Compound & Symmetry & System & measured & Functional & Remark & Result \\
\hline
SbTaO4 & Cmmm & - & SbTaO4 (Pna21): band gap 3.7 eV (powder, diffuse reflectance) & r²SCAN & - & theoretical minimum direct band gap 1.034 eV \\
ScGa2InN4 & P-42m & - & - & GGA-PBEsol & - & G_Hill 63.10 GPa; Young's modulus (Voigt–Reuss–Hill average) 167.3 GPa; elastic stiffness coefficient c11 201.5 GPa; elastic stiffness coefficient c12 135.7 GPa; elastic stiffness coefficient c13 134.6 GPa \\
La2MnRhAl2 & P21/m & - & - & GGA-PBE & - & ΔEf -0.44 eV per atom \\
Ta2ZrHf3N6 & C2 & uniaxial strain ∥ [001]: +1.2% & - & GGA-PBE & - & average volume per atom 11.5 Å³/atom \\
RuHfSr2O6 & P4/mmm & +3% (110) biaxial strain & - & GGA-PBE & - & average DOS within approximately ±0.2 eV of the Fermi level 0.236 states/eV per atom; spin polarization near the Fermi level -79.89 %; highest spin moment of any atom 1.413 μB; average in-plane normal stress (+ tensile, − compressive) 9.450 GPa \\
Sn2Ge2SSe3 & R-3m & +0.8% (0001) biaxial strain & - & GGA-PBE & - & energy difference ΔE with respect to the unstrained lattice 0.872 meV per atom; average in-plane normal stress (+ tensile, − compressive) 0.701 GPa \\
Al3P2As & P3m1 & - & - & PBE+D3(BJ) & - & bulk modulus B0 83 GPa \\
rock-salt silver(I) chloride & - & uniaxial strain ∥ [001]: +0.8% & unstrained AgCl (cubic, Fm-3m): refractive index 2.0224 (at 1000 nm); unstrained AgCl (rocksalt, Fm-3m): electronic permittivity 4.2 & GGA-PBE & - & lowest optical-branch frequency at the BZ center (negative for an imaginary mode) 82.34 cm^-1; average ε∞ 4.941; n∞ (orientational average) 2.223; linear birefringence (e-ray index minus o-ray index) -0.018 \\
WZrPBr & Pmm2 & - & - & r²SCAN & - & average DOS within approximately ±0.2 eV of the Fermi level 0.300 states/eV per atom; mean Fermi velocity ⟨vF⟩ 5.149 10⁵ m/s \\
ReMo3S8 & P-6m2 & - & - & GFN1-xTB (tight binding) & doubtful: it relaxed to a cell whose proportions differ from the given one's by over 8% & average volume per atom 17.7 Å³/atom \\
InCuAg & P3m1 & - & - & GGA-PBE & - & average DOS within approximately ±0.2 eV of the Fermi level 0.315 states/eV per atom \\
Cu8S5Se3 & P3m1 & - & - & PET-OMat-S (machine-learned potential) & without LO-TO splitting & top zone-centre optical mode 308 cm^-1 \\
Al4NiPt2Co & Pm & - & - & LDA & - & average volume per atom 13.3 Å³/atom \\
Sb4Se5S & - & sheet, +1.6% uniaxial strain in its plane, at right angles to a shortest lattice vector, other dimensions held & - & r²SCAN & - & VBM depth below vacuum 5.86 eV \\
In8AsPSb6 & Imm2 & uniaxial strain ∥ [100]: +0.75% & - & r²SCAN & - & a-axis length 9.142 Å; unit cell dimension b 9.087 Å; cell parameter along the c axis 12.80 Å; volumetric mass density 5.482 g/cc; average distance from each atom to its closest neighbor 2.724 Å; min. Sb–1NN distance 2.789 Å \\
Ag6SiSb & Pmm2 & - & - & LDA & - & average DOS within approximately ±0.2 eV of the Fermi level 0.251 states/eV per atom \\
CrHfNO & R3m & - & - & LDA & - & average DOS within approximately ±0.2 eV of the Fermi level 0.427 states/eV per atom; mean Fermi velocity ⟨vF⟩ 2.507 10⁵ m/s; spin polarization near the Fermi level -92.88 %; highest spin moment of any atom 1.044 μB \\
Zn3Mg5Se6Te2 & P1 & P1-ordered, unlike-pair fraction 50% & - & LDA & - & energy measured from that of the P1 ordering with an unlike-pair fraction of 58% 14.03 meV per atom \\
germanium oxide & C2/c & - & - & GGA-PBE & doubtful & reciprocal of the direction-averaged inverse hole effective mass 6.668 mₑ \\
Sc2AsPO8 & I-4m2 & uniaxial strain ∥ [100]: +3% & - & r²SCAN & - & reciprocal of the direction-averaged inverse hole effective mass 3.141 mₑ \\
manganese gallate & Fd-3m & uniaxial strain ∥ [110]: +3% & unstrained MnGa2O4 (cubic, Fd-3m): ordered moment 3.6 μB (for Mn, 4.2 K) & GGA-PBEsol & - & highest spin moment of any atom 4.341 μB; energy difference ΔE with respect to the unstrained lattice 4.983 meV per atom; uniaxial stress σ (positive in tension) 5.098 GPa \\
Ti2LiO4 spinel & - & +1.5% (001) biaxial strain & - & PET-MAD-S 1.6 (machine-learned potential) & - & energy difference ΔE with respect to the unstrained lattice 3.137 meV per atom; average in-plane normal stress (+ tensile, − compressive) 3.147 GPa \\
GaInP2 & P3m1 & - & - & MACE-MPA-0 (machine-learned potential) & - & lowest optical-branch frequency at the BZ center (negative for an imaginary mode) 68.75 cm^-1 \\
SnTiTeSSe2 & - & 2D sheet, biaxially strained in plane by +1% & - & HSE & doubtful: the step to a band edge, which was taken from another method's bands, may not hold here & electron affinity χ 5.66 eV \\